SrGe₇P₁₀ (P1) by r²SCAN → electronic permittivity by r2SCAN 11.82
breathing pyrochlore LiInCr₄S₈ by r²SCAN → calculated band gap 0.97 eV
β-germanium monotelluride by r²SCAN → shear modulus 46 GPa, Young's modulus 106 GPa; vs experimental value: GeTe (R3m): shear modulus = 20 GPa (resonant ultrasound spectroscopy at room temperature), Young's modulus = 50.9 GPa (resonant ultrasound spectroscopy at room temperature)
Li2BaAu3 (Cmcm), (100) surface by PBEsol → surface energy 0.67 J/m2
double perovskite Ca₂ScSbO₆, v_Sb⁰ defect, Sb-rich by r2SCAN+rVV10 → formation energy 12.34 eV
Ni2CrTe3 (P21/m) by r2SCAN+rVV10 → exfoliation energy 24.31 meV/Å²
Zr5Sn3Se (P63/mcm), (10-12) surface by r²SCAN → surface energy 1.41 J/m2
ScZr₃N₄ (Pm3̄m) by r²SCAN → surface energy of the lowest termination of the easiest face at the N-rich limit 1.45 J/m², work function of the lowest termination of the easiest face at the N-rich limit 2.23 eV